Compound & Symmetry & System & Functional & Remark & Result & expt. \\
\hline
(001)-oriented rocksalt strontium oxide surface & - & film thickness 7.8 Å & LAK & - & electron affinity 1.2 eV & SrO (Fm-3m): electron affinity = 1 eV \\
InCu3O2 & R-3m & - & GGA-PBEsol & - & theoretical VBM–CBM gap 0.0 eV & - \\
beta-tin nitride & - & - & SevenNet-l3i5 (machine-learned potential) & - & GH 35.99 GPa; Young's modulus (Voigt–Reuss–Hill average) 96.90 GPa; elastic tensor component C11 145.8 GPa; elastic tensor component C12 88.80 GPa; elastic tensor component C13 64.47 GPa; elastic tensor component C33 224.8 GPa & Sn3N4 (γ, spinel, Fd-3m): shear modulus = 64 GPa (nanoindentation) \\
(101)-oriented Ir2Cu surface & I4/mcm & film thickness 3.5 Å & GGA-PBE & - & electron work function 4.8 eV & - \\
corundum-type indium oxide & - & - & r²SCAN & - & V/N 13 Å³ per atom & volume = 12.61 Å³/atom (diffraction) \\
Cu2O & Pn-3m & - & GGA-PBE & - & cell parameter a 4.299 Å; density 5.983 g/cc; ⟨dNN⟩ 1.861 Å; mean interatomic distance between copper and its 2 nearest neighbouring atoms 1.861 Å & a = 4.26 Å (cubic), density = 6 g/cm³ (cubic) \\
(010)-oriented Ti2CoCu surface & P21/m & film thickness 4.5 Å & EAM (force field) & - & surface energy 1.8 J/m2 & - \\
W2MoS4Se2 & Cm & 2D slab, 2L & PBE+D3(BJ) & - & hole eff. mass (directional harmonic avg.) 0.975 m_0 & - \\
Cd2STe & P-4m2 & - & GGA-PBEsol & - & theoretical VBM–CBM gap 0.4 eV & - \\
WSTe & R3m & sheet, 1 layer & HSE & doubtful & electron affinity 4.3 eV & - \\
epsilon-InSe & P-6m2 & sheet, 2 layers & PBE+D3(BJ) & - & theoretical VBM–CBM gap 1.0 eV & InSe (P-6m2): optical gap = 1.9 eV (film, 2 layers, 300 K, photoluminescence) \\
SnSiTe & P4/nmm & phosphorus substitutional on tellurium, 1-in-8 replacement & DFT-LDA & - & average DOS within approximately ±0.4 eV of the Fermi level 0.409 states/eV per atom & - \\
NaTaN2 & R-3m & - & GGA-PBEsol & - & theoretical minimum vertical band gap 1.853 eV & - \\
TaC (tantalum carbide) & P63mc & (11-20) facet, film thickness 8.6 Å & DFT-LDA & - & electron work function 4.6 eV & TaC (Fm-3m): work function = 3.93 eV (298 K) \\
ScInN2 & C2/m & neutral scandium vacancy (site 2 of 2), 24 atoms per supercell & GGA-PBE & doubtful: the moment doesn't fit the electron count, so bands are partly filled on this k-mesh & theoretical widest DOS gap near the Fermi level EF 1.253 eV; theoretical electronic gap between occupied and empty levels 0.000 eV & - \\
PdTa2S3Se3 & - & P substituting for Se (site 1 of 3) in a sheet, 1 in 9 & PET-MAD-S 1.6 (machine-learned potential) & - & energy of substitution 1.5 eV & - \\
SrAl3Ga & I-4m2 & - & GGA-PBE & - & average DOS within approximately ±0.4 eV of the Fermi level 0.261 states/eV per atom; SrAl4–SrGa4 mixing energy (I4/mmm endmembers as reference) 11.48 meV/atom & - \\
Zn6SSe5 & Cm & - & HSE06@PBE & - & theoretical VBM–CBM gap 2.2 eV & - \\
TaTi3Si4 & Pmmm & W substituting for Ta, 1 in 4 & GGA-PBE & - & cell parameter a 3.575 Å; b lattice parameter 4.424 Å; unit cell dimension c 7.546 Å; doped-site bond distance d_avg, averaged over the 12 nearest neighbours 2.769 Å; relative variation of the volume per atom -0.428 % & - \\
PbGa2O4 & Ama2 & - & GGA-PBEsol & doubtful & hole eff. mass (directional harmonic avg.) 2.354 m_0 & - \\
AsPS3 & P21/c & 2D slab, 2L & PET-OMat-S+D3(BJ) (machine-learned potential) & - & cleavage energy Ecl 0.3 J/m2 & - \\
HfSi5N8 & I-4 & neutral silicon vacancy (site 2 of 2), 28 atoms per supercell & GGA-PBEsol & doubtful: the cell, or its vacuum, may be too small for this result & net spin magnetization integrated over the cell 2 Bohr magnetons; highest spin magnetic moment among all atomic sites 0.398 Bohr magnetons & - \\
PtNiGeSi & Pmc21 & - & GGA-PBEsol & - & cell parameter a 3.485 Å; b lattice parameter 5.879 Å; unit cell dimension c 5.463 Å; density 10.52 g/cc; ⟨dNN⟩ 2.367 Å; shortest interatomic distance d_min 2.333 Å & - \\
CoTiO3 & R-3 & (0001) surface, 9.3 Å film & SevenNet-0 (machine-learned potential) & - & surface energy 0.6 J/m2 & - \\
A15 trivanadium silicide & - & niobium substitutional on vanadium, 1-in-24 replacement & r²SCAN & - & cell parameter a 4.697 Å; doped-site bond distance d_avg, averaged over the 14 nearest neighbours 2.772 Å; relative variation of the volume per atom 1.248 % & - \\
TaMoCN & P-6m2 & - & GGA-PBEsol & - & E_f -0.6 eV/atom & - \\
bct Sn & I4/mmm & (100) surface, 10.9 Å film & PBE+SOC & - & electron work function 3.8 eV & Sn (I41/amd): work function = 4.4 eV ((100) face) \\
Sc3V3Tl2C2 & P-4m2 & gold substitutional on thallium (next to 8 Sc and 4 V), 12.5% Au-doped & GGA-PBE & - & cell parameter a 4.324 Å; unit cell dimension c 8.576 Å; doped-site bond distance d_avg, averaged over the 12 nearest neighbours 3.051 Å; relative variation of the volume per atom -0.635 % & - \\
Li6ZnO4 & P42/nmc & gallium substitutional on zinc, 1-in-4 replacement & PET-OMat-S (machine-learned potential) & - & energy of substitution 0.1 eV & - \\
LaRhGe3 & I4mm & - & rev-vdW-DF2 & - & average DOS within approximately ±0.4 eV of the Fermi level 0.347 states/eV per atom & - \\
zinc-blende GaP & F-43m & - & GGA-PBE & - & V/N 21 Å³ per atom & volume = 20.24 Å³/atom (diffraction) \\
Zn2NCl & P3m1 & neutral Cl interstitial, under +2% of biaxial strain in the (0001) plane (on the ordered crystal's own axes), 36-atom cell & DFT-LDA & - & net spin magnetization integrated over the cell 1.007 Bohr magnetons; highest spin magnetic moment among all atomic sites 0.926 Bohr magnetons & - \\